Calculated properties

We ran r2SCAN on Al3 Cu2 Pt1 in P4/mmm (+1.12% shear strain between [001] and [100]) and found that its mean density of states in a window of roughly ±0.2 eV centred on E_F is 0.249 states/eV per atom, its E_strain is 0.535 meV per atom and its stress in shear is 1.135 GPa. We ran r2SCAN on Ga1 In1 O6 Sc2 in R3 (+0.5% biaxial strain in the (0001) plane) and found that its unit-cell parameter a is 5.329 Å, its c-axis lattice parameter is 14.14 Å, its ρ_calc is 5.309 g/cm³, its average nearest-neighbour interatomic distance is 2.033 Å, its shortest O–neighbor distance in the first coordination shell is 1.971 Å and its maximum distance from O to its first-shell neighbors is 2.294 Å. We ran PBEsol on Tl2ClBr in R-3m and found that its second-order elastic constant C33 is 25.89 GPa, its second-order elastic constant C44 is 14.82 GPa, its ν_H is 0.349, its v_L (polycrystal) is 2.220 km s⁻¹, its shear sound speed (polycrystalline) is 1.069 km s⁻¹ and its θ_D from the mean sound velocity is 111.1 K. When Ba1 O6 Sr1 Ti2 in I4mm (+3% uniaxial strain along [100]) is calculated with rigid-ion Morse (force field) (remark: doubtful), the E_strain is 7.971 meV per atom and the stress along the uniaxial loading direction (positive for tension) is 6.672 GPa. We ran PBE+D3 on Al1 In1 Se2 in Cm (-2% uniaxial strain along [100]) and found that its computed electronic band gap is 1.24 eV. We ran MACE-MPA-0 (machine-learned potential) on CoNiCuSn in P21/m (+0.75% uniaxial strain along [001]) and found that its E_strain is 0.410 meV per atom and its stress along the uniaxial loading direction (positive for tension) is 1.264 GPa. When B4 Mn11 Nd1 Tb2 in P6/mmm is calculated with PBE, the cell volume per atom is 13.2 Å^3/atom. We ran r2SCAN on Co2 Ni1 Pt1 Si4 in Pm (+2.4% uniaxial strain along [010], other dimensions held) and found that its computed electronic band gap is 0.00 eV. We ran PBEsol on WS3 in P6/mmm and found that its cell volume per atom is 27.3 Å^3/atom. When Co1 Ni1 Si1 Sn1 in P4mm is calculated with LDA, the mean Fermi velocity ⟨v_F⟩ is 3.536 10⁵ m/s. We ran RPBE on BaPbTi2O6 in P4/mmm and found that its cell volume per atom is 13.1 Å^3/atom. When Ag1 Ge1 Mn1 Pt1 in F-43m (on the lattice of MnCoAgGe) is calculated with PBEsol, the mean density of states in a window of roughly ±0.2 eV centred on E_F is 0.372 states/eV per atom, the mean Fermi velocity ⟨v_F⟩ is 5.278 10⁵ m/s, the degree of spin polarisation around E_F is 17.25 % and the maximum atom-resolved spin moment is 3.496 μB. When Au1 Ga1 Se1 Te1 in P4mm is calculated with SCAN (remark: doubtful: it includes the strain energy of another functional's geometry), the formation energy from the elements is -0.09 eV/atom. We ran PET-MAD-S 1.6+D3(BJ) (machine-learned potential) on SnCO4 in Cc (+1% biaxial strain in the (001) plane) and found that its E_strain is 0.844 meV per atom and its mean in-plane stress (negative in compression) is 1.135 GPa. We ran PBEsol+D3(BJ) on Ge3 N8 Si3 in C2 (+0.5% uniaxial strain along [100]) (remark: doubtful) and found that its directional harmonic mean hole mass ⟨1/m_h*⟩⁻¹ is 1.401 m0. We ran GW (G0W0@PBE) on zinc-blende AlP and found that its computed E_g (direct) is 4.049 eV. Experiment gives it a smallest direct gap of 3.63 eV (zincblende, 4 K, optical). When Bi1 Hf1 Li1 O6 Ti1 in F-43m (at 9 GPa) is calculated with PBEsol, the computed electronic band gap is 1.45 eV. When beta-Si3N4 (+0.8% uniaxial strain along [0001]) is calculated with SevenNet-l3i5 (machine-learned potential), the E_strain is 0.957 meV per atom and the stress along the uniaxial loading direction (positive for tension) is 3.593 GPa. We ran PET-OMat-S (machine-learned potential) on a sheet of Br1 Fe1 Ni1 P1 (-1.6% uniaxial strain in its plane, at right angles to a shortest lattice vector) and found that its E_strain is 0.782 meV per atom and its uniaxial stress as force per unit width (positive for tension) is -0.465 N/m. When As1 Au1 O7 P2 in C2 is calculated with SevenNet-l3i5+D3(BJ) (machine-learned potential), the formation energy from the elements is -1.50 eV/atom. We ran PBEsol on Cr1 Na1 S4 Te1 in P2/m (remark: doubtful) and found that its electron effective mass m* is 0.38 m0. When C2 Si1 Sn1 in P63mc (+4.5% shear strain between [1-100] and [0001]) is calculated with LDA, the computed E_g (direct) is 2.104 eV. When wurtzite InSb is calculated with MACE-MPA-0+D3(BJ) (machine-learned potential), the cell volume per atom is 34.7 Å^3/atom. Experimentally, InSb (F-43m) has a volume of 33.85 Å³/atom (diffraction). When Hg2 S1 Te1 in R-3m is calculated with MACE-MPA-0 (machine-learned potential), the cell volume per atom is 25.8 Å^3/atom.